DFT results

ScGe₂SbTe₅ in #156
functional: HSEsol
calculated VBM–CBM gap: 0.65 eV

Cd₄CoSe₅ in #160, pressure: 2 GPa
functional: LDA
calculated VBM–CBM gap: 0.00 eV

WMoRuO₉ in #99, biaxially strained by +2% in the (110) plane, cell otherwise fixed
functional: GGA-PBE
calculated VBM–CBM gap: 0.00 eV

titanium disulfide (TiS₂) in #164
functional: r²SCAN+rVV10
remark: doubtful: the gap is so narrow that the bands may be crossed or inverted
calculated VBM–CBM gap: 0.12 eV
lab value: optical gap = 0.7 eV (C6 (CdI2 type), 298 K, near-stoichiometric, slightly Ti-rich)

cubic perovskite CaHfO3 in Pm-3m
functional: PBE0
calculated VBM–CBM gap: 6.05 eV

MoSeS in P-3m1, -0.8% biaxial strain in the (0001) plane
functional: LDA (VWN)
calculated VBM–CBM gap: 0.73 eV
lab value: MoSeS (P3m1): band gap = 1.96 eV (film, 1 layer, 13 K, scanning tunnelling spectroscopy)

TaNbGe4 in F222
functional: r²SCAN
calculated VBM–CBM gap: 0.00 eV

fergusonite YNbO4 in C2/c
functional: HSE06@PBE
calculated VBM–CBM gap: 5.57 eV
lab value: optical gap = 4.1 eV (absorbance spectrum)